First-principles data

In6Se7 in P21/m (-0.75% biaxial strain in the (100) plane) was studied in PET-MAD-S 1.6 (machine-learned potential), where its volume equals 26.0 Å³ per atom. In the lab, unstrained In6Se7 (P21) shows a volume of 25.55 Å³/atom (diffraction).
Within PET-MAD-S 1.6 (machine-learned potential), AgCuAl2 in P-6m2 (-1.5% biaxial strain in the (0001) plane) is found to have a volume of 14.7 Å³ per atom.
Within MACE-MPA-0 (machine-learned potential), LuN3Sc2 in Immm (uniaxially strained by +0.8% along [001]) is found to have a volume of 12.2 Å³ per atom.
Within PET-OMAD-S (machine-learned potential), CHfN2Zr2 in P3m1 ((11-20) in-plane biaxial strain of -3%) is found to have a volume of 11.5 Å³ per atom.
Y3Si6N11 in P4bm (at 1.5 GPa) was studied in GGA-PBE, where its volume equals 12.0 Å³ per atom.
Within SevenNet-0 (machine-learned potential), InNTi2 in P63/mmc is found to have a volume of 14.6 Å³ per atom.
WVN2 in Imm2 was studied in PET-OMat-S (machine-learned potential), where its volume equals 9.5 Å³ per atom.
AlInN2 in P3m1 was studied in PET-OMAD-S (machine-learned potential), where its volume equals 12.9 Å³ per atom.
silicon dioxide (SiO2) in P6222 was studied in PBE+D3(BJ), where its volume equals 13.8 Å³ per atom. In experiments on SiO2 (P6222), the volume is 13.23 Å³/atom (diffraction).
C5Si5SnZr in Cm was studied in GGA-PBEsol, where its volume equals 13.4 Å³ per atom.
SSeZn2 in P3m1 (at 0.5 GPa) was studied in PBE+D3, where its volume equals 20.8 Å³ per atom.
Within GGA-PBEsol, MoTa in Cmmm is found to have a volume of 16.4 Å³ per atom.
Within PBE+D3(BJ), CdS3Zn2 in I-4m2 ((001) in-plane biaxial strain of -1%) is found to have a volume of 21.2 Å³ per atom.
In2PdSi2 in P-3m1 was studied in LDA, where its volume equals 19.8 Å³ per atom.
westerveldite (iron monoarsenide) was studied in LDA, where its volume equals 12.6 Å³ per atom. In the lab, it shows a volume of 13.81 Å³/atom (diffraction).
Within GFN1-xTB (tight binding), Ga7InP8 in P3m1 ((0001) in-plane biaxial strain of +2%) is found to have a volume of 23.5 Å³ per atom.